First-principles data

Formula	Symmetry	Case	Method	Cell volume per atom [Å³/atom]	lab value
PtPd2NiSi4	Pm	at 4.5 GPa	PET-MAD-S 1.6 (machine-learned potential)	13.8	-
ordered BaZr0.5Hf0.5O3	P4/mmm	-	DFT (PBEsol)	14.5	-
NdFeAuSi3	P-6m2	-	MACE-MPA-0 (machine-learned potential)	16.5	-
δ-Ni2Al3	-	-	DFT (PBEsol)	13.5	-
Ga3BAs4	R3m	-	SevenNet-l3i5 (machine-learned potential)	21.2	-
rutile TaO2	P42/mnm	-	DFT (PBE)	12.0	TaO2 (I41/a): volume = 11.31 Å³/atom (diffraction)
YAlS3	R-3c	-	SevenNet-l3i5 (machine-learned potential)	19.8	-
ZrN	P63/mmc	-3% uniaxial strain along [1-100]	SevenNet-l3i5 (machine-learned potential)	12.1	unstrained ZrN (Fm-3m): volume = 11.99 Å³/atom (diffraction)